Simulation summary

We ran rev-vdW-DF2 on K2Mn(SO4)2·2H2O in P-1 and found that its average volume per atom is 11.8 Å3/atom. In the lab, it shows a volume of 11.94 Å³/atom (diffraction). When CaB6 in Pm-3m is calculated with B3LYP, the formation energy is -0.50 eV per atom. In experiments on it, the formation enthalpy is -28.6 kcal/mol (298 K). We ran HSE on Pb3O4 in P42/mbc and found that its calculated band-gap energy is 2.17 eV. Measurements on Pb3O4 (P42/mbc) find a band gap of 2.14 eV (red lead). We ran r2SCAN+D3 on B20 FeGe and found that its formation energy is 0.07 eV per atom. When double perovskite Ca3WO6 is calculated with r2SCAN0, the calculated band-gap energy is 5.86 eV. Measurements on it find a band gap of 3.6 eV (powder, diffuse reflectance). We ran MS2 on Mo2BC in Cmcm and found that its rigidity modulus μ of the isotropic aggregate is 195 GPa, its E (polycrystalline average) is 490 GPa, its effective isotropic Poisson ratio is 0.258, its C11 is 557 GPa, its C12 is 218 GPa and its C13 is 230 GPa. As measured, Mo2BC (Cmcm) has a Young's modulus of 460 GPa (orthorhombic). We ran r2SCAN+D4 on Ti3O5(OH)2 in C2/m and found that its average volume per atom is 11.5 Å3/atom. In experiments on Ti3O5(OH)2 (C2/m), the volume is 11.31 Å³/atom (300 K, diffraction). We ran GGA-PBEsol on K2B4O7 in P-1 and found that its formation energy is -2.46 eV per atom. When K2B4O7 (phase not stated) is measured, the formation enthalpy is -3326.3 kJ/mol (298 K). When M'-YTaO4 in P2/c is calculated with B3LYP, the unit-cell edge length a is 5.141 angstrom, the b is 5.596 angstrom, the lattice constant c is 5.326 angstrom and the angle between the a and c axes is 95.90 deg. In experiments on it, a = 5.108 Å (powder XRD, on the paper's own axes). We ran PBE0 on MnP-type IrSi and found that its unit-cell edge length a is 5.567 angstrom, its b is 3.127 angstrom and its lattice constant c is 6.373 angstrom. In experiments on IrSi (Pnma), a = 5.546 Å (powder, on the paper's own axes). When zircon-type YCrO4 is calculated with BEEF-vdW, the net magnetic moment μ is 0.17 Bohr magnetons per atom. When Ag7AsS6 in P213 is calculated with BEEF-vdW, the unit-cell edge length a is 10.762 angstrom. In experiments on it, a = 10.475 Å (diffraction).